DFT results

1. L12 Pt$_3$Sn (Pm$\bar{3}$m), P = 6 GPa: DFT-PBE average volume per atom 16.3 A^3/atom; vs experimental value: Pt3Sn (Pm-3m) at ambient pressure: volume 16.00 Å³/atom (diffraction)
2. trigonal Sn$_2$Mo$_2$Se$_3$Te$_5$ (P3m1): rev-vdW-DF2 volumetric mass density 6.933 g/cm3, avg. NN distance r$_{NN}$ 2.802 Å, a 3.617 Å, ⟨d⟩ from the Sn site to its 6 NNs 2.905 Å
3. zinc-blende GaP (F-43m): PBE0@PBE theoretical bandgap 2.90 eV; vs experimental value: band gap 2.25 eV (p-type)
4. cubic CoPd$_3$ (Pm$\bar{3}$m): DFT-PBEsol average volume per atom 13.7 A^3/atom
5. monoclinic Be$_2$ZnCdO$_4$ (Pm), -1% strain applied along the [100] axis: MACE-MPA-0 (machine-learned potential) average volume per atom 10.1 A^3/atom
6. monoclinic Mg$_2$Cd$_2$ZnHgTe$_6$ (C2), biaxially strained by -1% in the (100) plane: CHGNet 0.3.0 (machine-learned potential) strain energy 0.348 meV per atom, half-trace of the in-plane stress tensor (compression negative) -0.155 GPa
7. orthorhombic ordered Sn$_{2.5}$Ge$_{0.5}$Pb$_2$ (Imm2): PBE+D3 near-Fermi-level density of states (DOS, window half-width ≈ 0.2 eV) 0.148 states/eV per atom
8. Ta$_2$GaC MAX phase (P6$_3$/mmc), -1% strain applied along the [0001] axis: PET-MAD-S 1.6 (machine-learned potential) average volume per atom 14.1 A^3/atom
9. rhombohedral ScAlO$_3$ (R3), -1.5% biaxial strain in (0001), no Poisson relaxation: rigid-ion Morse (force field) strain energy 8.425 meV per atom, half-trace of the in-plane stress tensor (compression negative) -9.225 GPa
10. cubic Na$_2$MoO$_4$ (Fd$\bar{3}$m), biaxially strained by -0.75% in the (111) plane: PBE0@PBE theoretical bandgap 6.91 eV; vs experimental value: unstrained Na2MoO4 (Fd-3m): optical gap 4.57 eV (absorption edge from [F(R)hv]^2 plot, UV-Vis diffuse reflectance)
11. Ni2CuPb (P3m1): DFT (LDA) near-Fermi-level density of states (DOS, window half-width ≈ 0.4 eV) 0.657 states/eV per atom
12. ilmenite-type CoMnO$_3$, [0001] axis strained by +3%, remaining dimensions unchanged: PET-OMat-S (machine-learned potential) strain energy 6.707 meV per atom, tension-positive uniaxial stress 7.021 GPa